DFT results

AlAs, (110) film, about 12 Å thick, with P for the outermost As; PBE; VBM depth below vacuum: 5.31 eV
rock-salt AgCl [Fm-3m], (001) surface, 10.9 Å film; LDA (remark: doubtful: it includes the strain energy of another functional's geometry); surface energy σ: 0.33 J m-2
As4SeS5, sheet; r2SCAN (remark: doubtful: it includes the strain energy of another functional's geometry); E_form: -0.15 eV/atom
WTiN2 [P-3m1], (11-20) slab, 8.6 Å thick; RPBE; E_vac − E_F: 3.36 eV
orthorhombic platinum monosilicide; r2SCAN; N(E) within ~0.4 eV of E_F: 0.236 states/eV per atom
chalcopyrite silver indium ditelluride; PBE; E_form: -0.30 eV/atom [experimental value: formation enthalpy = -115 kJ/mol, or -0.298 eV per atom (at 298 K, by electromotive force measurements)]
ReAg2Cl6 [R-3], Cd replacing Ag, with 12.5% cadmium; rev-vdW-DF2; a-axis length: 6.501 Å; c-axis length: 16.79 Å; average bond length at the dopant site (3 nearest neighbors): 2.584 Å; volume change per atom: 0.047 %
Ge3Si3P4As2, 2D slab; r2SCAN; theoretical maximum bandgap in the neighbourhood of the Fermi energy: 1.907 eV; theoretical energy gap between occupied and unoccupied states: 1.907 eV